C₁₆H₆N₄O₄ [P2₁] / PET-OMAD-S+D3(BJ) (machine-learned potential) / volume: 10.4 Å³/atom; vs lab value: volume = 10.83 Å³/atom (100 K, diffraction)
PbCa₃Se₄ [P4/mmm] / vdW-DF-cx (remark: without LO-TO splitting) / top optical phonon: 205 cm-1